{"compound": "Nb4NiGa", "space_group": "P4/mcc", "system": "neutral Nb vacancy, 24-atom cell", "method": "r2SCAN meta-GGA", "electronic density of states near the Fermi level (within about 0.4 eV) [states/eV per atom]": 0.864}
{"compound": "orthorhombic Nb₁₂MoAl₃", "space_group": "Pmmm", "method": "DFT (PBEsol)", "electronic density of states near the Fermi level (within about 0.4 eV) [states/eV per atom]": 0.992}
{"compound": "Hf4C2AsSe", "space_group": "P-6m2", "method": "DFT (PBEsol)", "formation energy [eV/atom]": -1.15}
{"compound": "monoclinic SnGe₂Si₉", "space_group": "Cm", "system": "neutral Snᵢ center, 36-atom supercell, referenced to the pure elements", "method": "r2SCAN meta-GGA", "ΔEf [eV]": 4.31}
{"compound": "monoclinic SrPO₃F (strontium monofluorophosphate)", "space_group": "P2₁/c", "system": "(0 0 1)-oriented surface, 10.3 Å thin film", "method": "r2SCAN+D3(BJ)-ATM", "VBM depth below vacuum [eV]": 7.11}
{"compound": "orthorhombic Ba₄Mg₃ZnGe₄", "space_group": "Imm2", "method": "r2SCAN+D3(BJ)-ATM", "remark": "doubtful: it includes the strain energy of another functional's geometry", "energy of mixing ΔE_mix (reference states: BaZnGe and BaMgGe, both in space group P63/mmc) [meV per atom]": 11.28}
{"compound": "zinc-blende barium sulfide", "expt.": "BaS (Fm-3m): volume 32.58 Å³/atom (diffraction)", "method": "DFT (PBEsol)", "cell volume per atom [Å^3/atom]": 42.0}
{"compound": "tetragonal Rb₄OBr₂", "space_group": "I4/mmm", "system": "(0 0 1)-oriented surface, 8.5 Å thin film", "method": "LAK", "calculated minimum vertical band gap [eV]": 1.126}
{"compound": "Sr2Zr3O8", "space_group": "C2/m", "method": "BEEF-vdW", "average electron effective mass [m_0]": 1.35}
{"compound": "ZrTa3C4", "space_group": "C2/m", "system": "W substituting for Ta (site 1 of 2), 8.33% W", "method": "DFT (PBEsol)", "electronic density of states near the Fermi level (within about 0.4 eV) [states/eV per atom]": 0.306}
{"compound": "orthorhombic Co₄Ni", "space_group": "Immm", "system": "(0 0 1)-oriented surface, 6.1 Å thin film", "method": "GAM", "electronic density of states near the Fermi level (within about 0.2 eV) [states/eV per atom]": 1.203, "degree of spin polarisation around EF [%]": -79.24, "maximum atom-resolved spin moment [μ_B]": 1.900}
{"compound": "ScAlO3 perovskite", "space_group": "Pnma", "system": "Te substituting for Al, 1 in 8", "method": "r2SCAN+rVV10", "ΔE_sub [eV]": 11.60}
{"compound": "monoclinic Ta₂VO₆", "space_group": "C2/m", "system": "neutral Va_{V} center, periodic cell with 36 atoms", "method": "r2SCAN+D3(BJ)", "total spin magnetic moment of the cell [μ_B]": 7, "maximum atom-resolved spin moment [μ_B]": 2.263}
{"compound": "cubic RhCu₇", "space_group": "Fm-3m", "system": "neutral Nᵢ center, periodic cell with 32 atoms", "method": "vdW-DF-cx", "electronic density of states near the Fermi level (within about 0.4 eV) [states/eV per atom]": 0.392}
{"compound": "ZnFePO5", "space_group": "P-1", "system": "neutral Fe vacancy (site 2 of 2), 32-atom cell", "method": "r2SCAN meta-GGA", "average outward displacement of the defect's nearest neighbors [Å]": 0.204, "maximum displacement of a host atom from its unrelaxed position [Å]": 1.042}
{"compound": "B5N4P", "space_group": "Imm2", "system": "neutral Li interstitial, 70-atom cell, from the pure elements", "method": "r2SCAN+rVV10", "remark": "doubtful: the cell isn't fully relaxed", "ΔEf [eV]": 5.02}
{"compound": "tetragonal ErAu₄", "space_group": "I4/m", "method": "PBEsol+SOC", "net magnetic moment μ [μB/atom]": 0.49}
{"compound": "Zr4CuAs", "space_group": "P4/mcc", "system": "(101) surface, 8.3 Å film", "method": "r2SCAN meta-GGA", "electronic density of states near the Fermi level (within about 0.2 eV) [states/eV per atom]": 0.977}
{"compound": "orthorhombic Ta₅Sn", "space_group": "Cmmm", "system": "(0 1 0)-oriented surface, 20.5 Å thin film", "method": "MS-B86bl", "electronic density of states near the Fermi level (within about 0.2 eV) [states/eV per atom]": 0.869}
{"compound": "monoclinic SrPd", "space_group": "P2₁/m", "method": "PET-MAD-S 1.6 (machine-learned potential)", "cell volume per atom [Å^3/atom]": 27.2}
{"compound": "Ga6NP5", "space_group": "P3m1", "system": "neutral Ga vacancy (site 3 of 6), 48-atom cell, from the pure elements", "method": "r2SCAN+rVV10", "remark": "doubtful", "ΔEf [eV]": 4.35}
{"compound": "orthorhombic TiNb₂Co₈Al", "space_group": "Fmm2", "method": "r2SCAN meta-GGA", "energy of mixing ΔE_mix (reference states: Ti₃Co₈Al and Nb₃Co₈Al, both in space group Pmmm) [meV per atom]": 33.28}
{"compound": "trigonal Hf₃Ni₄Si₂", "space_group": "P31m", "method": "DFT (PBEsol)", "electronic density of states near the Fermi level (within about 0.4 eV) [states/eV per atom]": 0.735}
{"compound": "orthorhombic MoWSe₆", "space_group": "Amm2", "method": "DFT-LDA", "remark": "doubtful: it includes the strain energy of another functional's geometry", "energy of mixing ΔE_mix (reference states: MoSe₃ and WSe₃, both in space group Cmcm) [meV per atom]": 1.013}
{"compound": "monoclinic Y₄CuIn", "space_group": "P2₁/m", "method": "HSE06 hybrid DFT", "electronic density of states near the Fermi level (within about 0.4 eV) [states/eV per atom]": 0.628}
{"compound": "monoclinic SnGeSb₄Te₈", "space_group": "C2/m", "system": "freestanding sheet, N = 2 layers", "method": "r2SCAN meta-GGA", "calculated minimum vertical band gap [eV]": 0.566}
{"compound": "Fe4Al3B2", "space_group": "P4/mmm", "system": "Co substituting for Fe (14-fold site), 1 in 16", "method": "HSE06 hybrid DFT", "ΔE_sub [eV]": -1.16}
{"compound": "rhombohedral LaYSeS", "space_group": "R3m", "system": "Hf_{Y} center, substituted fraction x = 1/7", "method": "DFT-LDA", "electronic density of states near the Fermi level (within about 0.4 eV) [states/eV per atom]": 0.492}
{"compound": "triclinic ReSTe", "space_group": "P-1", "system": "freestanding sheet, 1-layer", "method": "r2SCAN+D3(BJ)", "formation energy [eV/atom]": -0.35}
{"compound": "tetragonal Pt₅Al", "space_group": "P4/mmm", "method": "MACE-MPA-0 (machine-learned potential)", "formation energy [eV/atom]": -0.41}
{"compound": "HfZr4Ag", "space_group": "P4/mmm", "system": "(110) surface, 8.8 Å film", "method": "PET-OMat-S (machine-learned potential)", "surface formation energy [J m-2]": 1.46}
{"compound": "tetragonal LuFe₂Si₂", "space_group": "I4/mmm", "system": "(1 0 0)-oriented surface, 3.9 Å thin film", "method": "PBEsol+DMFT", "largest local d moment surviving at long times in the paramagnet [μ_B]": 1.124, "largest instantaneous d-electron local moment [μ_B]": 1.990, "quasi-particle mass in units of the bare band mass": 2.606}